{"compound": "lithium niobite (LiNbO2)", "system": "-0.5% biaxial strain in the (0001) plane", "method": "GW (G₀W₀@PBE)", "remark": "doubtful: the step to a band edge, which was taken from another method's bands, may not hold here", "calculated bandgap [eV]": 2.41}
{"compound": "Mg2Cd2Se3Te", "space_group": "P3m1", "system": "+3.6% biaxial strain in the (0001) plane, other dimensions held", "method": "PBE0", "calculated bandgap [eV]": 2.37}
{"compound": "hexagonal La2O3", "space_group": "P-3m1", "system": "-0.8% biaxial strain in the (0001) plane", "method": "GW (G₀W₀@PBE)", "calculated bandgap [eV]": 5.75, "lab value": "unstrained La2O3 (P-3m1): band gap = 6.0 eV (indirect, approximate)"}
{"compound": "Hf1 O4 Sn1", "space_group": "No. 14", "method": "HSE06@PBE", "calculated bandgap [eV]": 4.36}
{"compound": "Be3 O4 Pb1", "space_group": "No. 190", "method": "PBE0@PBE", "calculated bandgap [eV]": 5.21}
{"compound": "SnSi2O6", "space_group": "C222", "method": "hybrid DFT (HSE06)", "calculated bandgap [eV]": 5.00}
{"compound": "LaRhO3", "space_group": "R-3c", "system": "on the lattice of LaCoO3", "method": "WC", "calculated bandgap [eV]": 0.53, "lab value": "unstrained LaRhO3 (perovskite, Pnma): band gap = 1.6 eV (approximate value)"}
{"compound": "Ge1 Sn3 Te4", "space_group": "No. 160", "system": "+2.4% biaxial strain in the (10-10) plane, other dimensions held", "method": "PBE0", "calculated bandgap [eV]": 1.01}
{"compound": "Bi1 S3 Sb1", "system": "two-dimensional (2D) nanosheet", "method": "LDA (VWN)", "calculated bandgap [eV]": 1.08}
{"compound": "Mo1 O6 W1", "space_group": "No. 123", "method": "BLYP", "calculated bandgap [eV]": 0.00}
{"compound": "O10 Ta3 V1", "space_group": "No. 6", "system": "+3.6% biaxial strain in the (001) plane, other dimensions held", "method": "HSE03", "calculated bandgap [eV]": 2.65}
{"compound": "V4AlSe8", "space_group": "F-43m", "system": "on the lattice of V4AlS8", "method": "WC", "calculated bandgap [eV]": 0.00}
{"compound": "Bi1 Na1 O2", "space_group": "No. 99", "system": "at 5 GPa", "method": "HSE06@PBE", "calculated bandgap [eV]": 1.58}
{"compound": "ScTi2BiO6", "space_group": "R3", "system": "on the lattice of ScAl2BiO6", "method": "DFT-PBEsol", "calculated bandgap [eV]": 0.00}
{"compound": "S1 Sn4 Te3", "space_group": "No. 6", "method": "revTPSS", "calculated bandgap [eV]": 0.00}
{"compound": "AlTaO4 (aluminum tantalate)", "space_group": "No. 36", "system": "on the lattice of ScTaO4", "method": "SCAN", "calculated bandgap [eV]": 3.89}
{"compound": "Hf3 N8 Si3", "space_group": "No. 5", "method": "GLLB-SC", "calculated bandgap [eV]": 3.65}
{"compound": "Be1 Cd2 Hg1 Te4", "space_group": "No. 6", "system": "+1.5% biaxial strain in the (010) plane", "method": "AM05", "calculated bandgap [eV]": 0.52}
{"compound": "RbCdF3", "space_group": "Pm-3m", "system": "-2.25% biaxial strain in the (110) plane, other dimensions held", "method": "HSE06@PBE", "calculated bandgap [eV]": 5.10}
{"compound": "Ga2BP3", "space_group": "Imm2", "system": "+3% biaxial strain in the (001) plane, other dimensions held", "method": "HSE06@PBE", "calculated bandgap [eV]": 1.49}
{"compound": "Ag2 Cu1 Li1 Lu4 S8", "space_group": "No. 8", "system": "-2.25% biaxial strain in the (001) plane, other dimensions held", "method": "PBEsol+D3(BJ)", "calculated bandgap [eV]": 1.59}
{"compound": "C (carbon)", "space_group": "No. 69", "system": "+4.5% shear strain between [010] and [001]", "method": "HSEsol", "calculated bandgap [eV]": 0.00, "lab value": "unstrained C (diamond, Fd-3m): band gap = 5.5 eV"}
{"compound": "Al3 In1 O8 Zn2", "space_group": "No. 166", "method": "hybrid DFT (HSE06)", "calculated bandgap [eV]": 4.56}
{"compound": "Mo2 Se1 Te3", "space_group": "No. 156", "system": "-0.75% biaxial strain in the (0001) plane", "method": "DFT-PBE", "calculated bandgap [eV]": 0.48}